{"compound": "Hf₄Ir₂Pd₂Sn₂SbAs", "space_group": "C2", "system": "(11-1) surface", "method": "r2SCAN meta-GGA", "remark": "may be polar", "surface energy [J/m2]": 1.8}
{"compound": "NaGaGe", "space_group": "P4/nmm", "method": "r2SCAN+rVV10", "shear modulus of elasticity [GPa]": 17, "Young modulus [GPa]": 44}
{"compound": "Li2B3C2N", "space_group": "Cmcm", "system": "(001) surface", "method": "r2SCAN meta-GGA", "remark": "may be polar", "surface energy [J/m2]": 1.6}
{"compound": "CsGaAl2Sb2Se2", "space_group": "I-4m2", "method": "r2SCAN+rVV10", "formation energy from the elements [eV atom⁻¹]": -0.7}
{"compound": "Ba₄GeP₄", "space_group": "P-43n", "method": "r2SCAN meta-GGA", "bulk modulus [GPa]": 43}
{"compound": "SrBi2O6", "space_group": "P-31m", "method": "r2SCAN+rVV10", "atomic volume [Å3/atom]": 16, "measured": "volume 15.77 Å³/atom (diffraction)"}
{"compound": "Hf₃Co₄Si₄", "space_group": "Immm", "method": "r2SCAN meta-GGA", "density ρ [g/cc]": 9.73, "energy relative to competing phases [meV/atom]": 14, "cohesion energy [eV atom⁻¹]": 5.89, "DOS at the Fermi level [per eV per atom]": 0.44}
{"compound": "TaRe24Ga4", "space_group": "I-43m", "method": "r2SCAN meta-GGA", "magnetization M [μB/atom]": 0.0}